formula & space group & system & functional & remark & theoretical band gap E_g [eV] & observed \\
\hline
fergusonite yttrium orthoniobate & C2/c & - & r2SCAN meta-GGA & - & 4.12 & optical gap 4.4 eV (at an unstated temperature, from Tauc plots of transmittance, on a single crystal) \\
orthorhombic gadolinium molybdate & - & - & r2SCAN meta-GGA & - & 4.03 & - \\
Zn8In7Al8SbO32 & C2/m & - & DD-RSH-CAM with spin-orbit coupling & - & 3.14 & - \\
DyCuOSe & P4/nmm & - & DD-r2SCANH & 4f levels left out & 2.70 & - \\
YPb2 & P6/mmm & - & r2SCAN meta-GGA & - & 0.00 & - \\
MgV4O9 & P4/n & - & r2SCAN+U & - & 2.29 & - \\
Sc3InS6 & C2/c & - & HSE06 hybrid DFT & - & 2.20 & - \\
Ca3SnSe4 & P4/mmm & start: r²SCAN & GW (G0W0@r2SCAN) & - & 0.98 & - \\
Ca16RuSi7O32 & P1 & - & HSE06 hybrid DFT & - & 2.99 & - \\
caesium magnesium chloride & P6_3/mmc & - & evGW0 & - & 8.95 & band gap 8.5 eV \\
Sm(CO3)(OH) & P2_12_12_1 & - & HSE06 hybrid DFT & 4f levels left out & 7.35 & - \\
Cu4TiTe4 & P-43m & - & HSE06 hybrid DFT & - & 1.67 & - \\
scandium orthovanadate & Cmcm & - & r2SCAN meta-GGA & - & 3.44 & ScVO4 (I41/amd): optical gap 3.49 eV (77 K, lowest band of the luminescence excitation spectrum) \\
B4PF9 & Pnma & - & r2SCAN meta-GGA & - & 6.30 & - \\
scandium orthotantalate & I4_1md & - & G0W0 with spin-orbit coupling & - & 5.16 & - \\
Cu3NbTe2Se2 & Cmm2 & - & HSE06 hybrid DFT & - & 1.60 & - \\
Ho8Cr7O28(NO4) & I222 & - & HSEsol & 4f levels left out & 1.94 & - \\
Cu16MnFe8Si7Se32 & C2 & - & r2SCAN meta-GGA & - & 0.00 & - \\
La3Ni4Al7 & C2/m & - & r2SCAN+rVV10 & - & 0.00 & - \\
Pb4GeTeS4 & R3m & - & HSE06 hybrid DFT & - & 0.88 & - \\
CsNaTiO3 & Cmcm & - & DD-r2SCANH with spin-orbit coupling & - & 6.64 & - \\
orthorhombic copper cadmium germanium sulfide & - & - & HSE06+D3 & - & 1.87 & band gap 2.05 eV (orthorhombic) \\
BiScS3 & Pnma & - & HSE06 with spin-orbit coupling & - & 1.80 & - \\
Sr2BiV3O11 & P-1 & - & HSE06 hybrid DFT & - & 4.05 & - \\
BaZnGeSe4 & Ama2 & - & HSE06 hybrid DFT & - & 2.41 & band gap 2.46 eV (powder) \\
LaMgGa & P-62m & - & HSE06 hybrid DFT & - & 0.00 & - \\
digallium pentatelluride & C2/m & - & HSE06 hybrid DFT & - & 0.81 & Ga2Te5 (I4/m): smallest direct gap 1.36 eV (film, optical absorption corrected for scattering) \\
K2PbCl4 & Pbam & - & DD-r2SCANH with spin-orbit coupling & - & 5.30 & - \\
Ag2ZnSiTe4 & I-4 & - & G0W0 with spin-orbit coupling & - & 1.51 & - \\
MgBe2Te3 & Cc & - & an optimally tuned hybrid with spin-orbit coupling & - & 3.09 & - \\
Hg4TeSeS2 & I-42m & - & HSEsol & - & 0.00 & - \\
ZnBeSe2 & I-42d & - & B3LYP & - & 3.72 & - \\